Computed values

We ran GGA-PBE on a freestanding sheet of VHfS4 (uniaxial ΔL/L0 = +1.6% along the in-plane direction orthogonal to a shortest lattice vector) and found that its resulting in-plane strain in the transverse direction is -0.258 %.

When orthorhombic NbGaO4 [Pmc2_1] (+2.25% shear deformation between [100] and [010]) is calculated with GGA-PBEsol, the harmonic mean of the directional hole effective masses is 3.759 m_0, the energy relative to the unstrained structure is 0.846 meV/atom and the shearing stress (τ) is 0.786 GPa.

When TiBr4 [C2/c] (+1.2% biaxial strain in the (001) plane) is calculated with PBE+D3(BJ), the cell volume per atom is 29.6 A^3/atom. Experiment gives unstrained TiBr4 (Pa-3) a volume of 35.67 Å³/atom (diffraction).

We ran r²SCAN on Ba5Nb2V2O15 [P-3m1] and found that its max. atomic spin moment ms is 0.000 Bohr magnetons.

When a freestanding sheet of Y2C2IBr (uniaxial ΔL/L0 = +1.5% along the in-plane direction orthogonal to a shortest lattice vector) is calculated with GGA-PBE, the lattice parameter a is 3.841 Å, the cell parameter along the b axis is 7.280 Å, the average nearest-neighbor distance is 2.223 Å, the vertical height h between the lowest and highest atoms is 6.757 Å, the shortest Br nearest-neighbour distance is 2.903 Å and the longest Br bond length in the first coordination shell is 3.117 Å.

We ran SCAN on Ca [Im-3m] and found that its density of states within about 0.2 eV of the Fermi energy is 1.530 states/eV per atom and its mean Fermi velocity ⟨vF⟩ is 3.947 10⁵ m/s.

We ran rev-vdW-DF2 on trigonal WMoSSe3 [P3m1] (uniaxially strained by +3% along [0001], zero transverse strain) (remark: doubtful) and found that its me* is 0.77 m_0.

When ThCd2 [P6/mmm] is calculated with DFT-LDA, the formation enthalpy is -0.22 eV/atom.

We ran GGA-PBE on tetragonal ordered AuGa1.5Al1.5 [P-4m2] and found that its density of states within about 0.2 eV of the Fermi energy is 0.347 states/eV per atom.

We ran DFT-LDA on cubic Laves phase Al2La and found that its bulk modulus B0 is 72 GPa. As measured, it has a bulk modulus of 69 GPa.

We ran LDA+SOC on tetragonal Ti2Sr2P2OF2 [I4/mmm] and found that its density of states within about 0.2 eV of the Fermi energy is 0.436 states/eV per atom.

We ran GGA-PBEsol on Pd4S5F3 [Imm2] and found that its density of states within about 0.4 eV of the Fermi energy is 0.537 states/eV per atom.

We ran GGA-PBEsol on tetragonal CoPdSi4 [P4/mmm] (under biaxial strain of +2.25% in the (001) plane, other dimensions fixed) and found that its density of states within about 0.2 eV of the Fermi energy is 0.233 states/eV per atom, its energy relative to the unstrained structure is 14.15 meV/atom and its average in-plane normal stress (+ tensile, − compressive) is 6.750 GPa.

We ran GGA-PBEsol on a freestanding sheet of AlN (-0.8% uniaxial strain along the shortest lattice vector) and found that its average nearest-neighbor distance is 1.795 Å, its vertical height h between the lowest and highest atoms is 0.000 Å, its shortest N nearest-neighbour distance is 1.795 Å, its longest N bond length in the first coordination shell is 1.797 Å and its resulting in-plane strain in the transverse direction is 0.376 %.

We ran vdW-DF-cx on tetragonal Cu2AsF [P-4m2] and found that its elastic stiffness c44 is -3.43 GPa.

We ran PET-OMat-S (machine-learned potential) on orthorhombic Zr2SrBaO6 [Pmm2] (-3% uniaxial deformation along [100]) and found that its cell volume per atom is 14.7 A^3/atom.